Simulation summary

PET-OMat-S (machine-learned potential) predicts that TiSiC2 (R3m) (+2% uniaxial strain along [0001]) (remark: without LO-TO splitting) has a highest zone-center phonon frequency of 712 cm-1.
GFN1-xTB (tight binding) predicts that Cu3Br2I (I4/mmm) (remark: without LO-TO splitting) has a highest zone-center phonon frequency of 157 cm-1.
SevenNet-0 (machine-learned potential) predicts that VNi4Si10 (R-3m) (remark: without LO-TO splitting) has a highest zone-center phonon frequency of 346 cm-1.
PBEsol gives perovskite KMgF3 (Pm-3m) (-1.5% uniaxial strain along [110]) (remark: without LO-TO splitting) a highest zone-center phonon frequency of 490 cm-1. Measurements on unstrained KMgF3 (Pm-3m) find a highest zone-centre phonon of 456.7 cm⁻¹ (single crystal, infrared reflectivity at room temperature).
MACE-MPA-0 (machine-learned potential) predicts that Sn2Cd4Se3Te3 (Cm) (remark: without LO-TO splitting) has a highest zone-center phonon frequency of 141 cm-1.
LDA predicts that TlGaSeTe (P-6m2) (remark: without LO-TO splitting) has a highest zone-center phonon frequency of 284 cm-1.
PBE predicts that NaFeAs (P4/nmm) (-1% uniaxial strain along [001]) (remark: doubtful; without LO-TO splitting) has a highest zone-center phonon frequency of 297 cm-1. As measured, unstrained NaFeAs (P4/nmm) has a highest zone-centre phonon of 281 cm⁻¹ (single crystal, polarised Raman scattering).
optB88-vdW gives GeZrN2 (R-3m) (remark: without LO-TO splitting) a highest zone-center phonon frequency of 544 cm-1.
PET-MAD-S 1.6 (machine-learned potential) predicts that Lu2ScAl9 (P-3m1) (remark: without LO-TO splitting) has a highest zone-center phonon frequency of 302 cm-1.
MACE-MPA-0 (machine-learned potential) predicts that HfZrCuP (P21/m) (remark: without LO-TO splitting) has a highest zone-center phonon frequency of 314 cm-1.
vdW-DF2 gives a two-dimensional (2D) nanosheet of CdI2 (+4% biaxial strain in its plane) (remark: without LO-TO splitting) a highest zone-center phonon frequency of 127 cm-1.
PBEsol predicts that BiCuSeO (P4/nmm) (-1% biaxial strain in the (110) plane) (remark: without LO-TO splitting) has a highest zone-center phonon frequency of 431 cm-1.